hexagonal LiNbS₂ [P6̄m2]; WC; volume 16 Å³ per atom; vs observed: LiNbS2 (P63/mmc): volume = 15.49 Å³/atom (diffraction)
triclinic Ga₂Sn₄BiAs [P1]; DFT-LDA (remark: doubtful: it includes the strain energy of another functional's geometry); energy relative to the I-4 order 6.573 meV/atom
cubic PdAl₂ [Fm3̄m], biaxially strained by -0.5% in the (110) plane; r²SCAN; density 5.202 g/cm³; mean distance to the nearest neighbour 2.549 Å; shortest distance from Pd to its first shell of neighbours 2.549 Å; longest distance from Pd to its first shell of neighbours 2.556 Å; strain normal to the (110) plane 0.591 %
tetragonal SrMnCdP [P4/nmm]; HSE; calculated band gap 0.0 eV
orthorhombic Ti₃TaNb₂GeSi₂ [Amm2]; r²SCAN; lattice constant a 3.553 Å; lattice constant b 11.83 Å; lattice constant c 6.849 Å; density 7.375 g/cm³; mean distance to the nearest neighbour 2.589 Å
GeSiO3 [Pm-3m], on the lattice of GeTiO3; GW (G₀W₀@PBE); onset of strong absorption (10 per μm) 3.802 eV; reflectance at 589 nm 19.63 %; refractive index at 589 nm 2.591; extinction coefficient at 589 nm 0.000; refractive index at 193 nm 2.126; extinction coefficient at 193 nm 2.190
monoclinic Ti₆AlGa₂N₃ [C2/m], C2/m ordered phase, 33% dissimilar pairs; r²SCAN; calculated band gap 0.0 eV
hexagonal aluminium diboride [P6/mmm], ε = +3% along [112̄0], all other strain components zero; HSE; density of states within about 0.2 eV of the Fermi level 0.105 states/eV per atom; energy relative to the unstrained cell 13.90 meV/atom; uniaxial stress, positive in tension 17.08 GPa